DFT results

According to r2SCAN, monoclinic Ti5O7 in C2/m has a formation energy of -3.08 eV atom⁻¹.
At the r²SCAN+rVV10 level, monoclinic Fe2Cu2Sr4O9 in C2/m shows a volume per atom of 13.0 Å³ per atom.
According to PBE, orthorhombic Y2NHCl2 in Ibam has a volume per atom of 17.4 Å³ per atom.
According to r2SCAN, Mn3PtB2 in Amm2 has a density of 9.36 g/cc, a ΔE vs. competing phases of 583 meV/atom, a cohesion energy of 4.61 eV atom⁻¹ and a Fermi-level density of states of 0.52 per eV per atom.
According to r²SCAN+U, TiVO3 in R3c has a max. AM spin splitting of 0.13 eV and an energy of the lowest non-altermagnetic order relative to the lowest altermagnetic order of 16.4 meV per magnetic atom.
At the HSE06 level, Li2Se in Pnma shows a theoretical energy gap of 4.14 eV.
According to r2SCAN, orthorhombic V2K2Br5F in Pmn21 has a maximum local magnetic moment of 2.12 μ_B, a spontaneous magnetization of 0.00 T and an energy by which FM order is favored over the best competing order of -112 meV per magnetic atom.
At the r²SCAN+U level, tetragonal CoLaSrO4 in P4/nmm shows a formation energy of -2.69 eV atom⁻¹.
According to r2SCAN, hexagonal Ni9Ti2Hf in P63/mmc has a magnetic moment per atom of 0.00 μB/atom.
At the r²SCAN+rVV10 level, a (110)-oriented cubic Ru2ScSb surface in Fm-3m shows a vacuum work function of 4.11 eV.
At the HSE06 level, LaWN3 in C2/c shows a theoretical smallest direct gap of 2.70 eV. In experiments on LaWN3 (R3c), the smallest direct gap is 2.2 eV (powder).
According to r2SCAN, tetragonal AlGaAu2Ca in P4/nmm has a B_0 of 89 GPa.